Task: estimate the r2SCAN result for AlCo4MnSc2 (No. 123).
Answer: formation energy -0.29 eV/atom

Task: estimate the r2SCAN+U result for BaFe2O3 (No. 71).
Answer: computed least direct gap 1.91 eV

Q: What does r2SCAN+U give for BF5Mg (No. 36)?
A: The formation energy is -3.39 eV/atom.

Task: estimate the r2SCAN result for As2BeCa (No. 11).
Answer: magnetic moment 0.00 μB/atom

Task: estimate the r2SCAN result for Li2MoO4 (P-1).
Answer: magnetic moment 0.00 μB/atom

Q: What does an independent-particle absorption spectrum (r2SCAN+rVV10, shifted to HSE06's gap) give for Cu2HgI4 (copper(I) tetraiodomercurate(II)) (No. 121) (gap: HSE06, wavelength: 1550, thickness: 500)?
A: The computed height of the onset of absorption above the band gap is 0.01 eV, the spread of the onset of absorption between polarisations is 0.00 eV, the absorption coefficient at 1550 nm is 0.00 per μm, the limiting solar efficiency of a film 500 nm thick is 29.3 %, the refractive index at 1550 nm is 2.47 and the birefringence at 1550 nm is 0.012.

Q: What does GW (G₀W₀@r2SCAN) give for TaIrSn (F-43m) (start: r²SCAN)?
A: The computed band gap is 1.35 eV.
Experimentally, it has an optical gap of 2.4 eV (diffuse reflectance).

Q: What does PBEsol give for ordered NiSn0.2Si0.8 (No. 36)?
A: The magnetic moment is 0.00 μB/atom.

Q: What does r2SCAN+U give for LiFeO2 (lithium iron(III) oxide) (No. 96)?
A: The formation energy is -1.92 eV/atom.
Experimentally, LiFeO2 (cubic, Fm-3m) has a formation enthalpy of -769 kJ/mol (298 K).

Task: estimate the r2SCAN+D4 result for Cl3NSe2 (No. 14).
Answer: density 3.04 g/cm³ and energy above competing phases 263 meV/atom

Task: estimate the PBEsol+DMFT at 600 K with a fixed double counting, paramagnetic result for NSbTi3 (No. 221) (double counting: fixed, kelvin: 600).
Answer: paramagnet's gap by DMFT 0.0 eV, mass enhancement by DMFT 1.5, electronic heat capacity coefficient γ by DMFT, per formula unit 57.3 mJ/(mol K²), paramagnet's largest lasting local moment along one axis by DMFT 0.5 μB and largest instantaneous local moment along one axis by DMFT 1.66 μB

Q: What does HSE06 give for NaScSn (No. 62)?
A: The computed least direct gap is 1.04 eV.

Task: estimate the PBE result for CrRb2Se3Tl (No. 40).
Answer: largest atomic moment 2.72 μB, magnetisation 0.00 T and lead of parallel spins over the best other order -43 meV per magnetic atom

Q: What does r2SCAN give for RbHfCl3 (P63/mmc)?
A: The volume is 27.0 Å³/atom.

Task: estimate the r2SCAN+rVV10 result for PbThF6 (P-62c).
Answer: formation energy -3.72 eV/atom

Q: What does HSE06 give for O4SYb (No. 63)?
A: The computed least direct gap is 3.32 eV.

Q: What does PBE give for KP2S6Sm (No. 4)?
A: The formation energy is -0.98 eV/atom.

Q: What does r2SCAN+U give for Ca2Fe3O7 (No. 2)?
A: The density is 4.64 g/cm³ and the energy above competing phases is 51 meV/atom.

Q: What does r2SCAN+rVV10 give for VOF2·H2O (No. 7)?
A: The density is 3.04 g/cm³, the energy above competing phases is 14 meV/atom and the cohesive energy is 4.63 eV/atom.

Task: estimate the r2SCAN+rVV10 result for Cs3SbS4 (cesium tetrathioantimonate) (No. 62).
Answer: formation energy -1.14 eV/atom

Q: What does r2SCAN+rVV10 give for CaLu2Te4 (C2/m)?
A: The density is 6.37 g/cm³ and the cohesive energy is 4.70 eV/atom.
Experimentally, CaLu2Te4 (rhombohedral) has a density of 6.42 g/cm³.

Q: What does a test of r2SCAN+U+rVV10's magnetic order (no splitting calculated) give for Mn2O5P (No. 15)?
A: The mean altermagnetic splitting in HSE06 is 0.000 eV.

Task: estimate the r2SCAN+D4 result for CH3PCl3 (No. 1).
Answer: formation energy -0.52 eV/atom

Q: What does r2SCAN+rVV10 give for MgRb2S4Si (No. 121)?
A: The computed band gap is 4.29 eV.

Q: What does HSE06 give for Cl3RhTe6 (No. 167)?
A: The computed least direct gap is 1.82 eV.

Task: estimate the r2SCAN+rVV10 result for Sb2Se2Te (No. 160).
Answer: formation energy -0.23 eV/atom

Q: What does r2SCAN+rVV10 give for SrCr(BO3)2 (R-3)?
A: The density is 3.94 g/cm³, the energy above competing phases is 94 meV/atom and the cohesive energy is 6.23 eV/atom.

Q: What does r2SCAN+D4 give for ClO (chlorine monoxide) (No. 2)?
A: The volume is 20.9 Å³/atom.

Task: estimate the HSE06 result for BaFe2O5Sr (No. 71).
Answer: computed least direct gap 2.26 eV

Q: What does r2SCAN give for CoSeTe (No. 31)?
A: The density is 7.40 g/cm³, the energy above competing phases is 10 meV/atom, the cohesive energy is 3.42 eV/atom and the states at Fermi level is 0.25 per eV per atom.

Q: What does r2SCAN give for AlBe4Nb (No. 65) (non-spin-polarized)?
A: The density is 4.00 g/cm³, the cohesive energy is 4.36 eV/atom and the states at Fermi level is 0.28 per eV per atom.

Task: estimate the r2SCAN+U result for rutile ZnF2 (P42/mnm) (no spin).
Answer: formation energy -2.60 eV/atom
As measured, ZnF2 (P42/mnm) has a formation enthalpy of -736.4 kJ/mol (298 K).